| compound | space group | system | theory | remark | result | lab value |
|---|---|---|---|---|---|---|
| NiRu | P4/mmm | - | TM | - | electronic DOS in a window of about ±0.2 eV centered on the Fermi energy 1.234 states/eV per atom; average electron speed at the Fermi level 4.047 10⁵ m/s | - |
| BaAu₂Si₂ | #139 | - | hybrid DFT (HSE06) | - | bulk modulus B 86 GPa | - |
| ZrTiMn₄ | #216 | - | DFT-LDA | - | electronic DOS in a window of about ±0.2 eV centered on the Fermi energy 1.713 states/eV per atom; maximum atom-resolved spin moment 0.000 Bohr magnetons | - |
| manganese (Mn) | #166 | +2% biaxial strain in (0001), no Poisson relaxation | hybrid DFT (HSE06) | without LO-TO splitting | highest optical phonon frequency at Γ 278 cm⁻¹ | - |
| AgAuAl₂O₄ | #187 | +3% uniaxial deformation along [0001] | r2SCAN+D3(BJ) | - | mean atomic volume 11.1 Å³/atom | - |
| Cs2CoCl5F | I4mm | - | DFT (r2SCAN) | - | mean atomic volume 28.7 Å³/atom | - |
| Al₃P₂As | #156 | - | hybrid DFT (HSE06) | - | computed minimum vertical band gap 3.271 eV | - |
| WRuIr₂ | #119 | - | revTPSS | - | electronic DOS in a window of about ±0.2 eV centered on the Fermi energy 0.727 states/eV per atom; average electron speed at the Fermi level 4.785 10⁵ m/s | - |
| RbSrCO₃F | #187 | - | DFT (r2SCAN) | - | softest optical mode frequency at q = 0 (negative if unstable) 90.25 cm⁻¹; mean electronic dielectric constant ε_∞ 2.311; directionally averaged long-wavelength refractive index 1.520; optical birefringence (extraordinary minus ordinary) -0.104 | - |
| magnesium boron nitride (Mg₃BN₃) | #123 | - | DFT (r2SCAN) | without LO-TO splitting | highest optical phonon frequency at Γ 1778 cm⁻¹ | - |
| MnReIr₁₀ | #12 | - | optPBE-vdW | - | formation energy -0.11 eV/atom | - |
| CsScCdI₆ | #149 | - | DFT-LDA | - | modulus of rigidity (Hill average) 4.09 GPa; E_Hill 11.15 GPa; elastic stiffness c11 24.32 GPa; elastic stiffness c12 12.49 GPa; elastic stiffness c13 12.09 GPa | - |
| SrH₂PbO₂Br₂ | #8 | - | hybrid DFT (HSE06) | - | lattice parameter a 11.62 Å; lattice parameter b 4.090 Å; cell parameter along the c axis 7.545 Å; ρ_calc 5.082 g/cm3; nearest-neighbor distance averaged over all atoms 1.799 Å; conventional unit cell angle β 117.1 ° | - |
| YIn2Te2S2 | Cm | on the lattice of ScIn2Te2S2 | PET-OMAD-S (machine-learned potential) | - | softest optical mode frequency at q = 0 (negative if unstable) 18.50 cm⁻¹ | - |
| LiLuC₂O₆ | #148 | - | DFT (r2SCAN) | - | mean electronic dielectric constant ε_∞ 2.883; directionally averaged long-wavelength refractive index 1.698; optical birefringence (extraordinary minus ordinary) -0.215 | - |
| Ba2SrSi6 | R-3 | - | WC | - | electronic DOS in a window of about ±0.4 eV centered on the Fermi energy 0.291 states/eV per atom | - |
| SrMgPd₂Ga | #119 | - | DFT (r2SCAN) | - | formation energy -0.66 eV/atom | - |
| PdSe2Br6 | P-1 | - | optB88-vdW | without LO-TO splitting | highest optical phonon frequency at Γ 254 cm⁻¹ | - |
| TiPdNiGa | #216 | with the lattice vectors of TiPdNiAl | hybrid DFT (HSE06) | - | magnetic moment 0.13 μB per atom | - |
| Sr2IrH5 | I4mm | - | DFT (PBEsol) | - | mean atomic volume 13.5 Å³/atom | - |
| V₂GaC | #194 | -1.5% (0001) biaxial strain | optB86b-vdW | - | electronic DOS in a window of about ±0.2 eV centered on the Fermi energy 0.587 states/eV per atom; elastic strain energy 5.578 meV/atom; mean biaxial stress (tension positive) -5.043 GPa | - |
| pyrite-type magnesium peroxide | - | +1.5% uniaxial deformation along [001] | DFT (r2SCAN) | - | computed minimum vertical band gap 4.757 eV | MgO2 (Pa-3): optical gap 4.41 eV (nanostructure, UV-Vis absorption) |
| Sc₂In₂YN₅ | #12 | - | DFT (r2SCAN) | - | mean atomic volume 12.5 Å³/atom | - |
| LiBaAs | #194 | - | DFT-LDA | - | formation energy -1.11 eV/atom | - |